{"formula": "AlTaO4", "sg": "Pbcn", "xc": "AM05", "remark": "doubtful: it includes the strain energy of another functional's geometry", "E_form [eV per atom]": -2.93}
{"formula": "stishovite (SiO2)", "sg": "P42/mnm", "experiment": "formation enthalpy = -874.4 kJ/mol (stishovite, 298 K)", "xc": "SevenNet-0+D3(BJ) (machine-learned potential)", "E_form [eV per atom]": -2.77}
{"formula": "TiGeSi", "sg": "Imm2", "xc": "MACE-MPA-0 (machine-learned potential)", "remark": "doubtful: it relaxed to a cell whose proportions differ from the given one's by over 8%", "E_form [eV per atom]": -0.32}
{"formula": "monoclinic Ga2PbGeTe2", "sg": "C2/m, no. 12", "case": "freestanding sheet, number of layers: 1", "xc": "r²SCAN+D3(BJ)", "E_form [eV per atom]": -0.12}
{"formula": "Pt2Sn2Se5S3", "case": "freestanding sheet", "xc": "DFT (r2SCAN)", "remark": "doubtful: it includes the strain energy of another functional's geometry", "E_form [eV per atom]": -0.44}
{"formula": "monoclinic TaInS2Se2", "sg": "P21/c, no. 14", "xc": "rev-vdW-DF2", "remark": "doubtful: it includes the strain energy of another functional's geometry", "E_form [eV per atom]": -0.56}
{"formula": "monoclinic Al12As9SbP2", "sg": "Pm, no. 6", "xc": "DFT-PBE", "E_form [eV per atom]": -0.47}
{"formula": "orthorhombic HgMg2CdSTe3", "sg": "Pmm2, no. 25", "xc": "DFT-PBE", "E_form [eV per atom]": -0.63}
{"formula": "trigonal AlCo2Si2", "sg": "P-3m1, no. 164", "xc": "DFT-PBE", "E_form [eV per atom]": -0.54}
{"formula": "rhombohedral AlSc2YO6", "sg": "R3, no. 146", "xc": "DFT (LDA)", "E_form [eV per atom]": -3.70}
{"formula": "orthorhombic Rb2Se3", "sg": "Cmc21, no. 36", "xc": "DFT-PBE", "E_form [eV per atom]": -0.81}
{"formula": "monoclinic BGSe (BaGa4Se7)", "sg": "Pc, no. 7", "xc": "DFT-PBEsol", "E_form [eV per atom]": -0.86}
{"formula": "Pd3PtSe8", "sg": "R-3", "xc": "DFT-PBE", "remark": "doubtful: it includes the strain energy of another functional's geometry", "E_form [eV per atom]": -0.21}
{"formula": "GaAl4P5", "sg": "R3m", "xc": "PET-OMAD-S (machine-learned potential)", "E_form [eV per atom]": -0.53}
{"formula": "orthorhombic Sr2Sb2BiP", "sg": "Imma, no. 74", "xc": "MACE-MPA-0 (machine-learned potential)", "E_form [eV per atom]": -0.55}
{"formula": "trigonal CuNiCo", "sg": "P3m1, no. 156", "xc": "DFT-PBE", "E_form [eV per atom]": 0.06}
{"formula": "LaGa6", "sg": "P4/nbm", "xc": "DFT (LDA)", "remark": "doubtful: it includes the strain energy of another functional's geometry", "E_form [eV per atom]": -0.40}
{"formula": "scheelite-type lead(II) tungstate", "experiment": "formation enthalpy = -1121 kJ/mol (298 K, Kubaschewski's thermochemical tables)", "xc": "DFT (r2SCAN)", "E_form [eV per atom]": -2.09}
{"formula": "monoclinic Ga3In3As2Sb4", "sg": "Cm, no. 8", "xc": "MACE-MPA-0+D3(BJ) (machine-learned potential)", "E_form [eV per atom]": -0.11}
{"formula": "Ga5Al3N3SbAs4", "sg": "P3m1", "xc": "DFT (LDA)", "E_form [eV per atom]": -0.25}
{"formula": "monoclinic Mo3S4Se2", "sg": "Cm, no. 8", "case": "freestanding sheet, number of layers: 1", "xc": "PBE+D3(BJ)", "E_form [eV per atom]": -0.80}
{"formula": "orthorhombic PbAg2GeS4", "sg": "Aem2, no. 39", "experiment": "PbAg2GeS4 (phase not stated): formation enthalpy = -303.6 kJ/mol (298 K, saturated solid solution based on the compound, extrapolated from 240-290 C, EMF)", "xc": "MACE-MPA-0 (machine-learned potential)", "E_form [eV per atom]": -0.20}
{"formula": "monoclinic AlB3N2P2", "sg": "Cm, no. 8", "case": "freestanding sheet, number of layers: 1", "xc": "PBEsol+D3", "remark": "doubtful: it includes the strain energy of another functional's geometry", "E_form [eV per atom]": -0.36}
{"formula": "orthorhombic NiPdGeSi", "sg": "Pmn21, no. 31", "xc": "DFT-PBE", "E_form [eV per atom]": -0.40}
{"formula": "orthorhombic SnSi2Ge3", "sg": "Pmn21, no. 31", "xc": "LAK", "remark": "doubtful: it includes the strain energy of another functional's geometry", "E_form [eV per atom]": 0.10}
{"formula": "InGa2AlO6", "sg": "Cm", "xc": "PBE+D3(BJ)", "remark": "doubtful: it includes the strain energy of another functional's geometry", "E_form [eV per atom]": -2.04}
{"formula": "monoclinic In6TeSe2S3", "sg": "Cm, no. 8", "xc": "r²SCAN+D4", "E_form [eV per atom]": -0.66}
{"formula": "polar orthorhombic zirconium oxide", "experiment": "ZrO2 (phase not stated): formation enthalpy = -1097 kJ/mol (298 K)", "xc": "SevenNet-0 (machine-learned potential)", "E_form [eV per atom]": -3.35}
{"formula": "monoclinic NbS2Cl2", "sg": "C2/m, no. 12", "xc": "PBE+D3(BJ)", "E_form [eV per atom]": -1.18}
{"formula": "monoclinic GaAl2Au3Te6", "sg": "Cm, no. 8", "xc": "DFT-PBEsol", "E_form [eV per atom]": -0.16}
{"formula": "monoclinic GaInP2", "sg": "Cm, no. 8", "xc": "DFT-PBE", "remark": "doubtful: it includes the strain energy of another functional's geometry", "E_form [eV per atom]": -0.31}
{"formula": "orthorhombic Hg8SeSTe6", "sg": "Amm2, no. 38", "xc": "DFT-PBEsol", "E_form [eV per atom]": -0.15}